When CsGaTe₂ (C2) is calculated with PBEsol, the compression modulus is 10 GPa.
When Ga₃In₂P₄Sb (Cm) is calculated with optPBE-vdW (remark: doubtful: the gap is so narrow that the bands may be inverted), the average electron effective mass is 0.03 m_e.
When ZnCd₃SeS₂Te (Cm) is calculated with HSE06, the formation enthalpy is -0.70 eV atom⁻¹.
We ran r2SCAN+D4 on Zn₂InGa₃O₈ (R3̄m) and found that its theoretical electronic band gap is 2.75 eV.
When Zr2Se (P4/nmm) is calculated with optB88-vdW, the DOS within ~0.2 eV of E_F is 0.664 states/eV per atom.
We ran LDA on TiS₂ (P4₂/mnm) (at p = 2 GPa) and found that its lowest optical phonon frequency at Γ (imaginary shown as negative) is 40.07 1/cm.
We ran RPA@r2SCAN on MoSiB4 (P6/mmm) and found that its formation enthalpy is 0.20 eV atom⁻¹.
When Ba3MgO (Pm-3m) is calculated with optB88-vdW (remark: without LO-TO splitting), the highest-frequency Γ mode without LO–TO splitting is 138 1/cm.
Experiment gives unstrained MoN (hexagonal) a density of 9.18 g/cm³ (theoretical (full) density). We ran r2SCAN on MoN (P6₃/mmc) ((112̄0) plane strained biaxially by +1.2%) and found that its a is 2.866 Å, its unit-cell edge length c is 11.53 Å, its mass per unit volume is 8.994 g/cm^3, its mean NN distance is 2.164 Å, its minimum first-shell coordination distance d_min of Mo is 2.142 Å and its first-shell Mo bond distance (max.) is 2.235 Å.
When CoNi₃Si₈ (Pm3̄m) is calculated with PBEsol, the resistivity ρ at 300 K is 8.2 μΩ·cm.
When BaLaZnNbO6 (P1) is calculated with HSE06 (remark: without LO-TO splitting), the highest-frequency Γ mode without LO–TO splitting is 770 1/cm.
When Mg3TiRh4 (P4/mmm) is calculated with HSE06 (remark: without LO-TO splitting), the highest-frequency Γ mode without LO–TO splitting is 348 1/cm.
We ran r2SCAN on MgTiPtCu (F4̄3m) and found that its DOS within ~0.2 eV of E_F is 0.737 states/eV per atom, its average v_F is 3.404 10⁵ m/s, its direction-averaged Drude plasma frequency is 4.091 eV and its direction-averaged resistivity scaling figure of merit (ρ_0λ) is 10.84 10⁻¹⁶ Ω m².
We ran r2SCAN on Hf₂SnGeO₈ (Cmmm) and found that its formation enthalpy is -2.76 eV atom⁻¹.
We ran optB88-vdW on GaGeS (R3̄m) and found that its volume per atom is 23.5 Å3/atom.
In the lab, Sr2BN2Cl (Pnma) shows a volume of 19.87 Å³/atom (diffraction). When Sr2BN2Cl (R-3m) is calculated with PBEsol, the volume per atom is 20.1 Å3/atom.